{"compound": "Hf₂Ti₂S₄TeSe₃", "system": "freestanding sheet, -0.75% uniaxial strain along a shortest lattice vector", "method": "r2SCAN", "in-plane transverse strain [%]": 0.151}
{"compound": "ordered InAs₀.₅Sb₀.₅", "space_group": "R3̄m", "system": "+1% biaxial strain in the (10-10) plane", "method": "PBE", "electronic density of states near the Fermi level (within about 0.2 eV) [states/eV per atom]": 0.546, "total energy per atom referenced to zero strain [meV atom⁻¹]": 1.253, "average of the two in-plane principal stresses (tension taken as positive) [GPa]": 0.733}
{"compound": "titanium tantalum carbide (TiTaC₂)", "space_group": "R3̄m", "method": "MACE-MPA-0 (machine-learned potential)", "V/N [Å^3/atom]": 11}
{"compound": "K₃NaS₂O₈", "space_group": "P3̄m1", "system": "+1.2% biaxial strain in the (10-10) plane", "method": "optB88-vdW", "electron effective mass m* [mₑ]": 0.51}
{"compound": "potassium iron cobalt selenide (K₂FeCoSe₄)", "space_group": "C2", "system": "-1.2% biaxial strain in the (001) plane", "method": "PBE", "calculated band gap E_g [eV]": 0.0}
{"compound": "ordered ZnS₀.₅Te₀.₅", "space_group": "P3m1", "system": "-0.75% biaxial strain in the (11-20) plane", "method": "Stillinger-Weber (force field)", "V/N [Å^3/atom]": 24}
{"compound": "TiMn₄Al₈ intermetallic", "space_group": "I4/mmm", "method": "r2SCAN", "electronic density of states near the Fermi level (within about 0.4 eV) [states/eV per atom]": 0.620}
{"compound": "CdZnSe2", "space_group": "P3m1", "method": "PET-OMat-S (machine-learned potential)", "V/N [Å^3/atom]": 27}
{"compound": "SnPb2CGe2", "space_group": "P3m1", "method": "vdW-DF-C09", "electronic density of states near the Fermi level (within about 0.2 eV) [states/eV per atom]": 0.379}
{"compound": "bcc vanadium", "system": "at 1.5 GPa", "method": "PET-MAD-S 1.6 (machine-learned potential)", "V/N [Å^3/atom]": 13, "measured": "V (Im-3m) at ambient pressure: volume = 13.89 Å³/atom (diffraction)"}
{"compound": "tin antimonide (Sn₃Sb₅)", "space_group": "Cm", "system": "on the lattice of Bi3Sb5", "method": "PBEsol", "electronic density of states near the Fermi level (within about 0.2 eV) [states/eV per atom]": 0.400}
{"compound": "LiSbTe₂", "space_group": "Pmma", "method": "LDA", "electronic density of states near the Fermi level (within about 0.4 eV) [states/eV per atom]": 0.222, "energy difference ΔE with respect to the P3̄m1 ordered configuration [meV atom⁻¹]": 59.43}
{"compound": "ordered MoS₀.₅Se₁.₅", "system": "freestanding sheet, +1% uniaxial strain along a shortest lattice vector", "method": "PBEsol", "calculated lowest direct bandgap [eV]": 1.459}
{"compound": "indium scandium aluminum oxide (In₂ScAlO₄)", "space_group": "P3̄m1", "method": "PBE", "lowest q = 0 optical phonon frequency ν_opt (minus sign if imaginary) [cm-1]": 39.82}
{"compound": "fluorite-type cobalt disilicide", "space_group": "Fm3̄m", "system": "at 12 GPa", "method": "PBEsol", "electronic density of states near the Fermi level (within about 0.2 eV) [states/eV per atom]": 0.317, "average Fermi velocity [10⁵ m/s]": 7.895, "direction-averaged Drude plasma frequency [eV]": 6.699, "mean ρ_0 × λ over crystal directions [10⁻¹⁶ Ω m²]": 8.919, "measured": "CoSi2 (Fm-3m) at ambient pressure: plasma energy = 5.8 eV (optical)"}
{"compound": "tungsten nickel silicide (WNiSi₄)", "space_group": "R3̄m", "system": "at 2.5 GPa", "method": "PBEsol", "V/N [Å^3/atom]": 14}
{"compound": "strontium barium ruthenium oxide (SrBaRu₂O₆)", "space_group": "Fm3̄m", "method": "PET-OMat-S (machine-learned potential)", "remark": "without LO-TO splitting", "highest-frequency Γ mode without LO–TO splitting [cm-1]": 618}
{"compound": "beta-silicon nitride", "system": "-1.5% biaxial strain in the (0001) plane", "method": "PBE+D3", "V/N [Å^3/atom]": 10, "measured": "unstrained Si3N4 (P63/m): volume = 10.39 Å³/atom (200 K, diffraction)"}
{"compound": "PdSe (palladium(II) selenide)", "space_group": "P6₃/mmc", "method": "LDA", "calculated band gap E_g [eV]": 0.0, "measured": "PdSe (P42/m): band gap = 0.2 eV (thermal gap)"}
{"compound": "orthorhombic indium monosulfide", "space_group": "Pnnm", "method": "GW (G0W0@PBEsol)", "calculated lowest direct bandgap [eV]": 2.176, "measured": "smallest direct gap = 2.58 eV (orthorhombic, single crystal, 10 K, optical absorption)"}
{"compound": "beryllium mercury zinc sulfide (BeHgZn₆S₈)", "space_group": "P3m1", "method": "PBE+D3(BJ)", "electron effective mass m* [mₑ]": 0.22}
{"compound": "tungsten chromium oxide (WCrO₆)", "space_group": "P2₁/m", "system": "+3% biaxial strain in the (001) plane", "method": "rev-vdW-DF2", "longest O bond length in the first coordination shell [Å]": 2.010, "perpendicular strain ε_⊥ along the (001) normal [%]": -3.991}
{"compound": "CuCd intermetallic", "space_group": "Pm3̄m", "method": "r2SCAN+rVV10", "remark": "doubtful", "average Fermi velocity [10⁵ m/s]": 13.93}
{"compound": "MoWP2Br2", "space_group": "P-6m2", "method": "PET-OMat-S (machine-learned potential)", "remark": "doubtful: it includes the strain energy of another functional's geometry", "formation energy per atom [eV atom⁻¹]": 0.1}
{"compound": "strontium calcium platinum oxide (SrCaPt₃O₈)", "space_group": "R3m", "method": "PBE", "unit cell dimension a [Å]": 6.351, "unit cell dimension c [Å]": 15.76, "ρ [g/cc]": 7.609, "⟨d_NN⟩ [Å]": 2.097}
{"compound": "ordered Zr₀.₅Ti₀.₅N", "space_group": "P4/mmm", "method": "optB88-vdW", "calculated band gap E_g [eV]": 0.0}
{"compound": "Y₃Ni₃Ga₈ intermetallic", "space_group": "Cm", "method": "PBE", "maximum local spin moment [Bohr magnetons]": 0.000}
{"compound": "Ga4Sb3N", "space_group": "P-43m", "method": "LAK", "V/N [Å^3/atom]": 25}
{"compound": "titanium tantalum niobium carbide (TiTa₂NbC₄)", "space_group": "Cmmm", "method": "r2SCAN", "electronic density of states near the Fermi level (within about 0.2 eV) [states/eV per atom]": 0.322}
{"compound": "copper manganese sulfide (CuMn₂S₄)", "space_group": "Fd3̄m", "system": "at 1.5 GPa", "method": "PBEsol", "electronic density of states near the Fermi level (within about 0.4 eV) [states/eV per atom]": 0.462, "spin polarization near E_F [%]": -56.07, "maximum local spin moment [Bohr magnetons]": 2.352}
{"compound": "PbCd₅S₂Se₄", "space_group": "Cm", "method": "MACE-MPA-0 (machine-learned potential)", "remark": "without LO-TO splitting", "highest-frequency Γ mode without LO–TO splitting [cm-1]": 242}
{"compound": "Ca₃NSb", "space_group": "Pm3̄m", "system": "on the lattice of Ca3NBi", "method": "GLLB-SC", "harmonic average of the effective mass of holes over crystal directions [mₑ]": 0.243}